First-principles data

CuRu3Al2 (P-3m1) was studied in DFT (PBEsol) (remark: without LO-TO splitting), where its top optical phonon equals 352 cm⁻¹.

Within DFT (PBEsol), half-Heusler yttrium palladium bismuthide (F-43m) (remark: without LO-TO splitting) is found to have a top optical phonon of 163 cm⁻¹.

Within r2SCAN meta-GGA, W2Mo (I4/mmm) (remark: without LO-TO splitting) is found to have a top optical phonon of 256 cm⁻¹.

Within DFT (PBEsol), CaCd2P2 (P-3m1) (+2.4% biaxial strain in the (0001) plane) (remark: without LO-TO splitting) is found to have a top optical phonon of 248 cm⁻¹.

Within PET-OMAD-S (machine-learned potential), indium fluoride (R-3c) (remark: without LO-TO splitting) is found to have a top optical phonon of 585 cm⁻¹.

Within PET-MAD-S 1.6 (machine-learned potential), hcp Re (P63/mmc) (+1.2% biaxial strain in the (0001) plane) (remark: without LO-TO splitting) is found to have a top optical phonon of 111 cm⁻¹.

B2 AuY (Pm-3m) was studied in r2SCAN meta-GGA (remark: without LO-TO splitting), where its top optical phonon equals 99 cm⁻¹.

Within PET-OMat-S (machine-learned potential), RuIrCuAl (P4mm) (remark: without LO-TO splitting) is found to have a top optical phonon of 312 cm⁻¹.

Within DFT (PBEsol), cubic ceria (+0.75% biaxial strain in the (001) plane) (remark: without LO-TO splitting) is found to have a top optical phonon of 440 cm⁻¹. When unstrained CeO2 (cubic fluorite, Fm-3m) is measured, the highest zone-centre phonon is 464 cm⁻¹ (ceramic, 300 K, Raman scattering).

Within DFT (PBEsol), β-cristobalite silica (I-42d) (-1% uniaxial strain along [001]) (remark: without LO-TO splitting) is found to have a top optical phonon of 1110 cm⁻¹. Measurements on unstrained SiO2 (rutile (stishovite), P42/mnm) find a highest zone-centre phonon of 967 cm⁻¹ (Raman scattering).

rock-salt hafnium nitride (Fm-3m) (+3% uniaxial strain along [001]) was studied in r2SCAN meta-GGA (remark: without LO-TO splitting), where its top optical phonon equals 504 cm⁻¹.

Within DFT (PBEsol), AlWMoNi (F-43m) (remark: without LO-TO splitting) is found to have a top optical phonon of 314 cm⁻¹.